First-principles data

SevenNet-l3i5 (machine-learned potential) run on CoNiAl (F-43m) finished: lowest zone-center optical phonon frequency (negative if imaginary) = 214.4 cm^-1
WC run on lithium tantalate (R-3c) finished: formation energy = -2.92 eV per atom; vs experiment: LiTaO3 (rhombohedral, R3c): formation enthalpy = -1416 kJ/mol (powder, 298 K, oxide melt solution calorimetry with thermochemical cycle)
PBE run on Li2AlInI6 (Fm-3m), on the lattice of Li2ScInI6 finished: calculated minimum direct energy gap = 1.688 eV
PBE run on HfNbN2 (Imma), at 10 GPa finished: DOS near EF (about ±0.4 eV) = 0.355 states/eV per atom
PBE run on LaYTa2O8 (P2) finished: hole effective mass (harmonic mean over directions) = 2.304 m₀
LDA run on InGaAsSb (R3m) finished: DOS near EF (about ±0.2 eV) = 0.109 states/eV per atom
SevenNet-l3i5 (machine-learned potential) run on La2RuBiO6 (Fm-3m) finished: lowest zone-center optical phonon frequency (negative if imaginary) = -277.9 cm^-1
r2SCANh run on GeTiO3 (Amm2) finished: calculated band gap = 3.03 eV
LDA run on SmPd2Ga2 (I4/mmm) finished: average volume per atom = 17.8 Å3/atom; vs experiment: volume = 18.52 Å³/atom (298 K, diffraction)
r2SCAN run on inverse spinel magnesium gallate (Imma), -2.4% uniaxial strain along [010], other dimensions held finished: average nearest-neighbor distance ⟨dNN⟩ = 1.893 angstrom, shortest Ga nearest-neighbour distance = 1.837 angstrom, maximum distance from Ga to its first-shell neighbors = 1.993 angstrom
PBEsol run on SbVSe2Te2 (P2/m), +1% biaxial strain in the (100) plane finished: average volume per atom = 25.8 Å3/atom
PBE run on NbTi3Al4 (P4/mmm) finished: DOS near EF (about ±0.2 eV) = 0.699 states/eV per atom
PBEsol run on NaTlIn2C2 (P-6m2) finished: average volume per atom = 19.8 Å3/atom
LDA run on ZrMoN2 (P-3m1) finished: DOS near EF (about ±0.2 eV) = 0.321 states/eV per atom, mean magnitude of the group velocity on the Fermi surface = 3.655 10⁵ m/s, Voigt–Reuss–Hill shear modulus = 197.6 GPa, E_Hill = 490.5 GPa, single-crystal elastic constant C11 = 490.0 GPa, single-crystal elastic constant C12 = 190.2 GPa
PBE run on ZnGeO2 (P4/nmm) finished: formation energy = -1.03 eV per atom
PBE+U run on Gd2Ir3Pb5 (Cmc2_1) finished: unit cell dimension a = 4.516 angstrom, b = 27.82 angstrom, unit cell dimension c = 7.556 angstrom